RuTe2 (Pa-3) by r²SCAN → volume per atom 22.3 Å³ per atom; vs lab value: volume = 21.75 Å³/atom (diffraction)
Bi2TaSe3 (P3m1) by PBE+D3(BJ) → volume per atom 24.7 Å³ per atom
Mg6Se5Te (P3m1) by SevenNet-0 (machine-learned potential) → volume per atom 28.1 Å³ per atom
Hf2ZrC2N (P3m1) by r²SCAN+rVV10 → volume per atom 12.3 Å³ per atom
ScPb2TaO6 (Pmm2), -1% (001) biaxial strain by CHGNet 0.3.0 (machine-learned potential) → volume per atom 14.0 Å³ per atom
manganese selenide (MnSe) (R-3m), +2% (0001) biaxial strain by GGA-PBE → volume per atom 20.0 Å³ per atom; vs lab value: unstrained MnSe (P63mc): volume = 24.70 Å³/atom (diffraction)
titanium orthosilicate (TiSiO4) (F-43m) by GGA-PBEsol → volume per atom 20.6 Å³ per atom
perovskite rubidium manganese fluoride, -1% (001) biaxial strain by CHGNet 0.3.0 (machine-learned potential) → volume per atom 15.7 Å³ per atom
rock-salt SnSe (Fm-3m) by PET-MAD-S 1.6 (machine-learned potential) → volume per atom 27.4 Å³ per atom; vs lab value: volume = 27.27 Å³/atom (diffraction)
VSnTiSe6 (P3m1) by rev-vdW-DF2 → volume per atom 22.6 Å³ per atom
wurtzite mercury sulfide (P63mc) by Stillinger-Weber (force field) → volume per atom 25.1 Å³ per atom; vs lab value: HgS (F-43m): volume = 25.05 Å³/atom (diffraction)
2H delafossite copper indium oxide, +2% strain applied along the [0001] axis by PET-OMAD-S (machine-learned potential) → volume per atom 13.7 Å³ per atom; vs lab value: unstrained CuInO2 (R-3m): volume = 13.60 Å³/atom (diffraction)
Ru2Si (P-62m) by GGA-PBEsol → volume per atom 13.2 Å³ per atom
AlB5N6 (R32), +0.8% strain applied along the [11-20] axis by PBE+D3(BJ) → volume per atom 9.6 Å³ per atom
MgZn5O6 (P3m1) by PET-OMAD-S (machine-learned potential) → volume per atom 11.8 Å³ per atom
Cs4SnS4 (P-43m), +2.4% (001) biaxial strain by GGA-PBEsol → volume per atom 38.1 Å³ per atom
manganese disulfide (MnS2) (Pnnm), -1.5% strain applied along the [100] axis by SevenNet-l3i5 (machine-learned potential) → volume per atom 14.1 Å³ per atom; vs lab value: unstrained MnS2 (Pa-3): volume = 18.76 Å³/atom (diffraction)
Sc6InN7 (R-3m) by GGA-PBE → volume per atom 11.7 Å³ per atom
ferrite (iron), -2% (001) biaxial strain by GGA-PBE → volume per atom 11.1 Å³ per atom; vs lab value: unstrained Fe (Im-3m): volume = 11.73 Å³/atom (diffraction)
cinnabar-type mercury telluride, under an applied pressure of 0.5 GPa by WC → volume per atom 29.5 Å³ per atom; vs lab value: HgTe (F-43m) at ambient pressure: volume = 33.50 Å³/atom (diffraction)
Ru3Pt (P-6m2), -1% (0001) biaxial strain by GGA-PBEsol → volume per atom 13.6 Å³ per atom
Ca3ZnO4 (P-6m2) by MACE-MPA-0 (machine-learned potential) → volume per atom 15.6 Å³ per atom
HfSnS4 (Imma) by PET-OMAD-S (machine-learned potential) → volume per atom 22.7 Å³ per atom
zinc telluride (ZnTe) (F-43m), +1.6% strain applied along the [001] axis by bond-order (force field) → volume per atom 27.5 Å³ per atom; vs lab value: unstrained ZnTe (F-43m): volume = 28.22 Å³/atom (diffraction)